Calculated properties

Q: What does HSE06@PBE give for ordered In0.5Ga0.5N [No. 156] (+1.5% axial strain along [1-100] at fixed cross-section)?
A: The calculated minimum vertical band gap is 1.261 eV.
When In0.5Ga0.5N (alloy, wurtzite, P63mc) is measured, the band gap is 1.75 eV (film, 295 K, optical absorption).

Task: estimate the PBEsol+D3 result for ordered Ga0.5Al0.5N [No. 156] (ε_[1-100] = -1%, uniaxial).
Answer: electron band mass 0.23 m0

Task: estimate the rigid-ion Morse (force field) result for rutile stannic oxide (ε_[100] = -0.75%, uniaxial).
Answer: strain-induced change in total energy 0.368 meV atom⁻¹ and σ (uniaxial, tension positive) -1.320 GPa

Task: estimate the PBE+D3(BJ) result for lithium indium oxide (LiInO2) [No. 166] (ε_[0001] = +1.5%, uniaxial).
Answer: lowest q = 0 optical phonon frequency ν_opt (minus sign if imaginary) 117.4 1/cm

Task: estimate the DFT-PBE result for thortveitite-type yttrium pyrosilicate (ε_[010] = +1.5%, uniaxial).
Answer: volume 13 Å³/atom
Experimentally, unstrained Y2Si2O7 (C2/m) has a volume of 12.92 Å³/atom (280 K, diffraction).

Q: What does DFT-HSE06 give for ordered PbTi0.5Zr0.5O3 [No. 123] (fixed Pb2HfZrO6 cell)?
A: The calculated E_gap is 3.4 eV.

Q: What does rigid-ion Morse (force field) give for fluorite TiO2 [Fm-3m]?
A: The volume is 10 Å³/atom.
Experimentally, TiO2 (P42/mnm) has a volume of 10.40 Å³/atom (diffraction).

Q: What does MACE-MPA-0 (machine-learned potential) give for TmAg2In [Fm-3m]?
A: The polycrystalline shear modulus in the Voigt-Reuss-Hill approximation is 27.45 GPa, the E_VRH is 73.58 GPa, the elastic stiffness coefficient c11 is 94.13 GPa, the elastic stiffness coefficient c12 is 68.16 GPa, the elastic stiffness coefficient c44 is 45.06 GPa and the Poisson's ratio from the Hill-averaged bulk and shear moduli is 0.340.